L21 LuCu2In
functional: vdW-DF-cx
volume: 16.9 Å³/atom
experiment: volume 17.24 Å³/atom (diffraction)

nickel trialuminide (space group R-3m)
functional: rev-vdW-DF2
density of states within about 0.2 eV of the Fermi level: 0.311 states/eV per atom
mean Fermi velocity: 6.914 10⁵ m/s

TiNb2N3 (space group C2/m), +1.5% isotropic strain within the (001) plane
functional: DFT (PBEsol)
density of states within about 0.4 eV of the Fermi level: 0.452 states/eV per atom
energy relative to the unstrained cell: 8.027 meV/atom
mean in-plane stress, positive in tension: 8.299 GPa

InAlP2 (space group P-4m2), -1% isotropic strain within the (001) plane
functional: GLLB-SC
calculated smallest direct gap: 2.550 eV
experiment: Al0.5In0.5P (alloy, F-43m): smallest direct gap 2.69 eV (film, 5 K)

Pb2SiN2Cl2 (space group C2/m), at 2 GPa
functional: DFT (PBE)
lattice constant a: 11.24 Å
lattice constant b: 3.784 Å
lattice constant c: 6.985 Å
density: 6.146 g/cm³
mean distance to the nearest neighbour: 2.175 Å
mean distance from the Pb site to its 3 nearest neighbours: 2.421 Å

CuAu-I ordered InGaAs2 (space group P-4m2), (001)-plane biaxial strain: +1.5%, cell clamped out of plane
functional: DFT (PBEsol)
calculated band gap: 0.00 eV
experiment: Ga0.5In0.5As (alloy): band gap 0.8 eV (polycrystal, 100 K, direct, n = 5e16 to 2.5e18 cm-3, photoconductivity)

Nb2C (space group P-3m1), -0.5% biaxial strain in the (0001) plane
functional: DFT (PBEsol)
lowest optical phonon at the zone centre (negative if imaginary): 156.7 cm⁻¹

ZrNb3O8 (space group Pmm2)
functional: rSCAN
density of states within about 0.4 eV of the Fermi level: 0.258 states/eV per atom

SnSiO4 (space group P21), +0.75% uniaxial strain parallel to [001]
functional: DFT (PBE)
volume: 18.5 Å³/atom

Mn2ZnHgSb4 (space group P-3m1)
functional: DFT (PBEsol)
remark: not the ground state
magnetic moment: 0.63 μB/atom

Pt2Ni2GeSi3 (space group Pm)
functional: DFT (PBEsol)
shortest distance from Ge to its first shell of neighbours: 2.347 Å
longest distance from Ge to its first shell of neighbours: 2.817 Å

SnGeO4 (space group I-4m2), +2.4% uniaxial deformation along [001], cell otherwise fixed
functional: DFT (r2SCAN)
energy relative to the unstrained cell: 4.736 meV/atom
uniaxial stress, positive in tension: 5.733 GPa